CdAg<sub>2</sub>SiTe<sub>2</sub>Se<sub>2</sub> in C2, monoclinic
functional: r2SCAN+rVV10
Ag-projected ⟨ω<sub>ph</sub>⟩: 77 cm-1
Cd-projected ⟨ω<sub>ph</sub>⟩: 89 cm-1
Si-projected ⟨ω<sub>ph</sub>⟩: 331 cm-1
Te-projected ⟨ω<sub>ph</sub>⟩: 110 cm-1
Se-projected ⟨ω<sub>ph</sub>⟩: 148 cm-1

Pt<sub>2</sub>Si in P-62m, hexagonal, conduction-band electrons
functional: HSE06+SOC
S (900 K, doping 1e+18 cm⁻³): 21 uV/K
S (900 K, doping 1e+19 cm⁻³): 21 uV/K
S (900 K, doping 1e+20 cm⁻³): 21 uV/K
S (900 K, doping 1e+21 cm⁻³): 20 uV/K

HoRbO<sub>2</sub> in R-3m, rhombohedral
functional: r2SCAN
volume: 16.8 Å³/atom
experimental value: volume 16.76 Å³/atom (diffraction)

Au<sub>3</sub>Er in Pmmn, orthorhombic
functional: r2SCAN
plasma frequency along the a axis: 5.1 eV
b-axis plasma energy: 5.5 eV
c-axis plasma frequency: 4.5 eV

C40 TaSi<sub>2</sub> in P6<sub>2</sub>22, hexagonal, at 600 K
functional: r2SCAN
phonon frequency below which 50% of the heat is carried: 73 cm-1
phonon frequency below which 90% of the heat is carried: 138 cm-1

ilmenite SnZnO<sub>3</sub>
functional: r2SCAN
highest infrared-active longitudinal optical mode frequency: 649 cm-1

Rh2O3(II)-type Fe<sub>2</sub>O<sub>3</sub> in Pbcn, orthorhombic
functional: r2SCAN+U
percent expansion of the a axis for 1% volume expansion: 0.34
per cent change in b-axis length for a unit-cell volume change of 1 per cent: 0.31
relative change in cell parameter c (%) for a relative volume change of 1%: 0.35

Al<sub>3</sub>YO<sub>6</sub> in C2/c, monoclinic, p-type transport
functional: HSE06+SOC
S (600 K, doping 1e+18 cm⁻³): 736 uV/K
S (600 K, doping 1e+19 cm⁻³): 537 uV/K
S (600 K, doping 1e+20 cm⁻³): 340 uV/K
S (600 K, doping 1e+21 cm⁻³): 148 uV/K